We ran DFT-PBE on H4CoO2BrCl [Cm] and found that its harmonic average of the effective mass of holes over crystal directions is 3.612 m_e and its largest single-site spin moment (m_max) is 2.436 μ_B.
We ran DFT-HSE06 on a two-dimensional structure of Sb2Se3 and found that its electron affinity χ is 4.7 eV.
We ran DFT-PBE on Cu2InGaO4 [P-3m1] (-2% biaxial strain in the (10-10) plane) (remark: doubtful) and found that its harmonic average of the effective mass of holes over crystal directions is 2.598 m_e.
We ran DFT-PBEsol on WMoO5 [C2/m] (C2/m order with 71% unlike pairs) and found that its volume is 13 Å3/atom.
We ran DFT (LDA) on TaNbMoP3 [P-6] and found that its near-Fermi-level density of states (DOS, window half-width ≈ 0.2 eV) is 0.414 states/eV per atom.
We ran DFT-r2SCAN on SnSiGe2 [P-4m2] (+3.6% uniaxial strain along [001]) (remark: without LO-TO splitting) and found that its highest phonon wavenumber at q = 0 (without LO–TO splitting) is 380 1/cm.
We ran rVV10 on GeSe2 [P-3m1] and found that its volume is 24 Å3/atom.
We ran DFT-r2SCAN on Ga4AlBN6 [P3m1] and found that its formation energy is -0.7 eV per atom.
We ran PET-MAD-S 1.6 (machine-learned potential) on YNi2P2 [I4/mmm] and found that its lowest q = 0 optical phonon frequency ν_opt (minus sign if imaginary) is 141.4 1/cm.
We ran PET-OMat-S (machine-learned potential) on Cd3SSeTe [P3m1] (+1.5% biaxial strain in the (0001) plane) and found that its volume is 31 Å3/atom.
We ran DFT-PBEsol on CoPd [Pmmn] and found that its longest Co–neighbour distance in the first coordination sphere is 2.915 Å.
When CoIr [P6_3/mmc] is calculated with DFT (LDA) (remark: not the ground state), the near-Fermi-level density of states (DOS, window half-width ≈ 0.2 eV) is 1.486 states/eV per atom, the average electron speed at the Fermi level is 3.032 10⁵ m/s, the spin polarization around the Fermi energy is 1.37 % and the largest single-site spin moment (m_max) is 1.336 μ_B.
We ran DFT-PBEsol on SiGeO4 [Cmmm] (-1.5% biaxial strain in the (001) plane) and found that its a is 5.971 Å, its cell length b is 6.037 Å, its cell length c is 2.810 Å, its density ρ is 5.399 g/cm3, its avg. NN distance r_NN is 1.795 Å and its min. O–1NN distance is 1.767 Å.
We ran WC on monoclinic HfO2 [P2_1/c] and found that its volume is 11 Å3/atom. In experiments on it, the volume is 11.53 Å³/atom (diffraction).
We ran DFT-r2SCAN on CuAlCr4S8 [F-43m] (+0.75% biaxial strain in the (001) plane) and found that its net spin moment is 0.9 μ_B/atom.
We ran DFT-PBEsol on NiAuSn8 [C222] (+1% biaxial strain in the (001) plane) and found that its near-Fermi-level density of states (DOS, window half-width ≈ 0.2 eV) is 0.409 states/eV per atom and its mean in-plane normal stress in the tension-positive convention is 1.253 GPa.
When VCo6PO12 [P1] is calculated with DFT-r2SCAN, the net spin moment is 0.8 μ_B/atom.
When pyrophanite (MnTiO3) [R-3] (-4.5% biaxial strain in the (0001) plane) is calculated with DFT-r2SCAN, the volume is 10 Å3/atom. In the lab, unstrained MnTiO3 (R-3) shows a volume of 10.89 Å³/atom (diffraction).
We ran DFT-r2SCAN on CoZnTe2 [P-4m2] (+3% biaxial strain in the (001) plane, other dimensions held) and found that its largest single-site spin moment (m_max) is 2.184 μ_B.
When CaCdPb [P-62m] (-1% uniaxial strain along [1-100]) is calculated with MACE-MPA-0 (machine-learned potential), the volume is 28 Å3/atom.
We ran DFT-PBEsol on Ba2SrTi3O9 [Amm2] (-0.5% biaxial strain in the (001) plane) and found that its longest O–neighbour distance in the first coordination sphere is 2.111 Å and its (001) out-of-plane strain is 0.312 %.
When h-ScN [P6_3/mmc] is calculated with r²SCAN0, the theoretical minimum direct energy gap is 3.313 eV. In the lab, ScN (rock-salt, Fm-3m) shows a smallest direct gap of 2.1 eV.
When Fe3CoAu2 [P3m1] is calculated with DFT-PBEsol, the net spin moment is 1.6 μ_B/atom.
When Cd2SSe [Amm2] is calculated with rev-vdW-DF2, the volume is 23 Å3/atom.
When TiWSi4 [Amm2] is calculated with DFT-r2SCAN, the near-Fermi-level density of states (DOS, window half-width ≈ 0.2 eV) is 0.490 states/eV per atom.
We ran MACE-MPA-0 (machine-learned potential) on Sr3Mn2O5Br2 [I4/mmm] (remark: doubtful: it relaxed to a cell whose proportions differ from the given one's by over 8%) and found that its elastic modulus C44 is 4.88 GPa and its VRH Poisson's ratio is 0.259.
We ran DFT-PBE on AgSe [F-43m] and found that its near-Fermi-level density of states (DOS, window half-width ≈ 0.2 eV) is 0.943 states/eV per atom and its average electron speed at the Fermi level is 4.781 10⁵ m/s.
When SbVAs2Cl2 [P3m1] (on the lattice of SbNbAs2Cl2) is calculated with PBE+D3(BJ), the near-Fermi-level density of states (DOS, window half-width ≈ 0.2 eV) is 0.578 states/eV per atom, the spin polarization around the Fermi energy is 4.69 % and the largest single-site spin moment (m_max) is 0.598 μ_B.
When TaPtSe4 [P2/m] is calculated with r²SCAN+rVV10, the near-Fermi-level density of states (DOS, window half-width ≈ 0.2 eV) is 0.509 states/eV per atom.
When CuSe [F-43m] is calculated with DFT (LDA), the elastic modulus C44 is 18.30 GPa, the VRH Poisson's ratio is 0.436, the longitudinal acoustic velocity (polycrystalline average) is 4.101 km s⁻¹, the transverse sound velocity v_t of the polycrystalline aggregate is 1.377 km s⁻¹ and the elastic-constant Debye temperature T_D is 173.4 K.
When TaVO5 [P2_1/m] (-1.2% biaxial strain in the (001) plane) is calculated with DFT-PBEsol, the a is 3.866 Å, the cell length b is 3.679 Å, the cell length c is 12.50 Å, the density ρ is 5.825 g/cm3, the avg. NN distance r_NN is 1.805 Å and the min. V–1NN distance is 1.592 Å.
When D019 Ti3Ga (-1.5% uniaxial strain along [11-20]) is calculated with AM05, the theoretical energy band gap is 0.0 eV.